Simulation summary

Pd-Ni-Zn compound Pd3NiZn2 (P4/mmm)
functional: PBEsol
magnetic moment: 0.09 μB/atom

rubidium lithium holmium fluoride Rb2LiHoF6 (Fm-3m)
functional: HSE06
magnetic moment: 0.40 μB/atom

Cr-Ni-Pt compound Cr2NiPt5 (I4/mmm)
functional: HSE06
magnetic moment: 1.09 μB/atom

Nb-Co-Fe compound NbCo2Fe (P4/mmm)
functional: MS1
remark: not the ground state
magnetic moment: 1.49 μB/atom

molybdenum manganese iridium germanide MoMnIrGe (F-43m), +1% [001] uniaxial strain
functional: LDA
magnetic moment: 0.53 μB/atom

Co-Al compound Co5Al7 (Amm2), [100], [010] shear strain component = +3%
functional: HSE06
remark: doubtful: the cells may be in different spin or electronic states, so their differences needn't come from the stated change
magnetic moment: 0.47 μB/atom

manganese platinum germanide MnPtGe (P63/mmc)
functional: r2SCAN
magnetic moment: 1.39 μB/atom
experiment: MnPtGe (P-62c): saturation moment per atom 1.1 μB (powder, 1.8 K, SQUID magnetometry)

Y3Co7Ru2 (R-3m)
functional: HSE06
magnetic moment: 1.31 μB/atom

NpAsS (P4/nmm), (001) plane strained biaxially by +1.5%, remaining dimensions unchanged
functional: r2SCAN+SOC
magnetic moment: 1.20 μB/atom

Mn-Rh-Ni-Al compound MnRhNiAl (Pmmm), at the lattice parameters of MnRhNiGa
functional: r2SCAN
magnetic moment: 1.16 μB/atom

manganese tetraboride (Immm), [001], [100] shear strain component = +3%
functional: PBEsol
magnetic moment: 0.11 μB/atom

MnGe2 (P4/mmm), spins alternating (001) planes
functional: TM
magnetic moment: 0.00 μB/atom